Calculated properties

Sr3VN3 in Cmcm, #63; DFT-r2SCAN; average volume per atom 18.8 Å3/atom
Ti6C3S2 in C2/m, #12; DFT-PBEsol; average volume per atom 12.8 Å3/atom
MgPt2Al in P4/mmm, #123; DFT-r2SCAN; average DOS within approximately ±0.2 eV of the Fermi level 0.267 states/eV per atom; mean magnitude of the group velocity on the Fermi surface 7.742 10⁵ m/s
CBr3F3Ge in C2/m, #12; r2SCAN+D3(BJ)-ATM; average volume per atom 24.7 Å3/atom
GdAgOSe in P4/nmm, +4.5% biaxial strain in the (001) plane; DFT-r2SCAN; average volume per atom 19.4 Å3/atom
lithium azide (LiN3) in R-3m, #166; DFT-PBEsol; average volume per atom 10.9 Å3/atom
strontium magnesium tetrafluoride (SrMgF4) in I4_1/a, #88; SevenNet-l3i5 (machine-learned potential); average volume per atom 14.8 Å3/atom [lab value: SrMgF4 (P21): volume = 13.31 Å³/atom (298 K, diffraction)]
PbSrPBr in R3m, +1.5% uniaxial strain along [1-100], other dimensions held; r2SCAN+rVV10; mean NN distance 2.952 angstrom; smallest first-neighbour distance of phosphorus 2.846 angstrom; longest P–X distance (X = first-shell neighbor) 3.051 angstrom
Au3PO4 in I-42m, #121; AM05; average DOS within approximately ±0.2 eV of the Fermi level 0.283 states/eV per atom
Rh4Sb4SeS3 in R3, +1.5% biaxial strain in the (0001) plane; DFT-PBEsol; computed band-gap energy 0.71 eV
Zr2ZnN in Cmcm, #63; DFT-PBEsol; lowest optical-branch frequency at the BZ center (negative for an imaginary mode) 103.9 1/cm
BaAg2TlSe4 in I-42m, #121; DFT-r2SCAN; average DOS within approximately ±0.2 eV of the Fermi level 0.257 states/eV per atom
HfNb3Pt8 in Immm, #71; DFT-r2SCAN; average DOS within approximately ±0.4 eV of the Fermi level 0.366 states/eV per atom
PuZn2 in Fd-3m, #227; DFT-PBEsol; bulk modulus K 79 GPa
Ag8Li in P-3m1, #164; DFT-r2SCAN; average volume per atom 17.1 Å3/atom
CdMnSi in P4/nmm, #129; DFT-r2SCAN; average DOS within approximately ±0.4 eV of the Fermi level 0.493 states/eV per atom; largest local magnetic moment (spin contribution) 2.547 Bohr magnetons
Sc2FeAlC in P4/mmm, #123, at 12 GPa; DFT (LDA); average DOS within approximately ±0.2 eV of the Fermi level 0.506 states/eV per atom
V2ReS6 in Cm, #8; rVV10; average volume per atom 17.5 Å3/atom
TiPt2Al in P4/mmm, #123, (001) biaxial strain, ε = -3%; DFT-r2SCAN; relative change in the (001) interplanar spacing 3.680 %
HfTiO4 in P4/nmm, on the lattice of HfZrO4; DFT-r2SCAN; mean NN distance 2.187 angstrom; average nearest-neighbor distance at the 8-coordinate Ti site 2.175 angstrom
MgTi3Co4 in R-3m, #166; DFT (LDA) (remark: doubtful: it includes the strain energy of another functional's geometry); formation enthalpy -0.35 eV per atom
ScTaN2O in Fmmm; DFT-HSE06 (remark: doubtful); me* 1.13 m_0
krypton (Kr) in P6_3/mmc, #194; DFT (LDA); orientationally averaged effective hole mass (harmonic average) 1.488 m_0
Sc3Co4Si4 in Immm, #71; DFT-r2SCAN; average DOS within approximately ±0.4 eV of the Fermi level 0.679 states/eV per atom